At the r2SCAN level, Ba3BiN6 (Pm-3) shows an energy of formation of -0.44 eV per atom.

According to HSE06, on the structure from r2SCAN+U, of the electrons alone, at long wavelengths, Ba3NiO4 (R-3) has a birefringence of 0.069 and a refractive index of 1.981.

According to r2SCAN's bands fitted to HSE06's (with spin-orbit coupling), MgGa2SnAs4 (I-42m) has a band gap of the bands used, in HSE06 with spin-orbit coupling of 1.10 eV.

At the r2SCAN with the gap of HSE06, with independent particles level, SrZn2Ga2N4 (P4/m) shows a film's extinction coefficient k at 193 nm of 1.29 and a film's refractive index n at 193 nm of 2.64.

According to r2SCAN, CoSbSe (Pbca) has a net moment of 0.00 μB per atom.

At the r2SCAN level, Cu3Au-type TiZn3 shows a density of 6.95 g/cm³, an energy above competing phases of 1 meV/atom, a cohesive energy of 2.50 eV/atom and a states at Fermi level of 0.62 per eV per atom.

At the r2SCAN level, IrPS (Pca2_1) shows a net moment of 0.00 μB per atom.

According to r2SCAN+rVV10, NaCu5S3 (P6322) has a volume of 15.7 Å³ per atom.

According to r2SCAN, Ag3SbTe4 (I-42m) has a density of 5.97 g/cm³, an energy above competing phases of 43 meV/atom, a cohesive energy of 2.58 eV/atom and a states at Fermi level of 0.10 per eV per atom.

According to Boltzmann equation in PET-MAD, on a structure that the potential relaxed and DFT didn't, CuTcO4 (I4_1cd) (temperature: 300) has a mean width of the phonons, as a share of their frequency, at 300 K by the Boltzmann equation in a learned potential of 19.32 %.

At the r2SCAN level, ScZr2C3 (Immm) shows a net moment of 0.00 μB per atom.

According to r2SCANh, Pb4La4Ti7O24 (I4/mmm) has a static permittivity of 86.3.

According to r2SCAN, a (041)-oriented surface of NbZn2Ga (Cmcm) has a surface energy of 1.38 J/m².

According to r2SCAN, Ag3PS4 (Pmn21) has a bulk modulus of 44 GPa.

According to r2SCAN, BaAlN (P4/nmm) has a field gradient Vzz at Al of -6.96 10²¹ V/m², an asymmetry η of the gradient at Al of 0.00 and a quadrupole coupling of ²⁷Al of 24.65 MHz.

At the r2SCAN+rVV10 level, Zn3In (P6_3/mmc) shows a volume of 17.3 Å³ per atom.

According to r2SCAN, Nb4V2B6C3 (C2/m) has a calculated band gap of 0.00 eV.

According to r2SCAN with the gap of HSE06, with independent particles, BaLaNb2O3N3 (R3) has a highest principal refractive index at 633 nm of 3.81.

According to r2SCAN, a (001)-oriented surface of Sr2Si5N8 (Pmn2_1) (remark: may be polar) has a surface energy of 2.21 J/m².

At the an index that was given by hand level, Hg2In4O2S5Cl2 (Pm) (gap: HSE06, wavelength: 193, period: 100, width: 30, height: 150) (remark: with an index that was given by hand) shows a wire-grid extinction ratio at 193 nm of 49.6 dB, a wire-grid transmittance at 193 nm of 28 %, a film's refractive index n at 193 nm of 2.19 and a film's extinction coefficient k at 193 nm of 1.14.

According to r2SCAN, orthorhombic CaZrO3 has a bulk modulus of 163 GPa. Experiment gives it a bulk modulus of 154 GPa.

According to AMSET without the carriers' screening of phonons (r2SCAN's bands fitted to HSE06's, with spin-orbit coupling), Ti3Co2Cu2Sb4 (P-4m2) (temperature: 300, bands: hse06, carriers: electrons, doping: 19) has a mobility of electrons at 300 K by AMSET of 112 cm²/(V s), a mobility of electrons at 300 K by AMSET along the second-best axis of 110 cm²/(V s), a share of polar phonons in the pure crystal's scattering of electrons at 300 K of 91 %, a rate at which polar phonons scatter electrons in the pure crystal at 300 K of 15.5 per ps, a mobility with 10¹⁹ electrons per cm³ at 300 K by AMSET of 75 cm²/(V s) and a conductivity with 10¹⁹ electrons per cm³ at 300 K by AMSET of 120 S/cm.

At the r2SCAN level, a (10-12)-oriented surface of ThCu2P2 (P-3m1) shows a surface energy of 0.79 J/m².

At the PBEsol level, η-AuSn4 (Ccce) shows a volume of 24.9 Å³ per atom. In experiments on AuSn4 (Aea2), the volume is 24.84 Å³/atom (diffraction).

At the r2SCAN with independent particles and HSE06's gap, at long wavelengths level, SrSb2Te6Se4 (C2221) (gap: HSE06, wavelength: 589, thickness: 50) shows a long-wave refractive index by independent particles of 4.09 and a long-wave birefringence by independent particles of 0.283.

At the Boltzmann equation in r2SCAN level, coesite (SiO2) (temperature: 600) shows a mean lattice thermal conductivity in r2SCAN at 600 K of 4.2 W/(m K), a lattice thermal conductivity in its worst direction at 600 K by the Boltzmann equation in r2SCAN of 3.42 W/(m K), a ratio of the best direction's lattice thermal conductivity to the worst's at 600 K by the Boltzmann equation in r2SCAN of 1.46, a mean width of the phonons, as a share of their frequency, at 600 K by the Boltzmann equation in r2SCAN of 2.80 % and a share of the lattice thermal conductivity that is tunnelling between modes at 600 K by the Boltzmann equation in r2SCAN of 23.00 %.

At the Boltzmann equation in PET-MAD, on a structure that the potential relaxed and DFT didn't level, CuScS2 (P3m1) (temperature: 300) shows a share of the lattice thermal conductivity that is tunnelling between modes at 300 K by the Boltzmann equation in a learned potential of 3.23 %, a share of the heat-carrying phonons' scattering that is by four-phonon collisions at 300 K by the Boltzmann equation in a learned potential of 10.8 %, a free path beyond which half of the heat is carried at 300 K by the Boltzmann equation in a learned potential of 46.5 nm, a lattice thermal conductivity along a at 300 K by the Boltzmann equation in a learned potential of 4.81 W/(m K), a lattice thermal conductivity along b at 300 K by the Boltzmann equation in a learned potential of 4.81 W/(m K) and a lattice thermal conductivity along c at 300 K by the Boltzmann equation in a learned potential of 3.72 W/(m K).

According to HSE06, RbSn3Sb3 (Pnma) has a volume of 37.2 Å³ per atom.

At the r2SCAN level, YNb3O6 (P6_3/mcm) shows a bulk modulus of 172 GPa.

At the r2SCAN level, Y2Ge2O7 (C2/m) shows a shear modulus of 50 GPa and a Young's modulus of 133 GPa.

At the linear response in r2SCAN level, MoB (Pnma) (spin-orbit: if heavy) shows an electron-phonon coupling λ of 0.89.

According to r2SCAN, with independent particles, Ir3GeTe (P4/nmm) has a film's extinction coefficient k at 193 nm of 1.90, a film's refractive index n at 193 nm of 1.74 and a thickness for an optical density of 3 at 193 nm of 56 nm.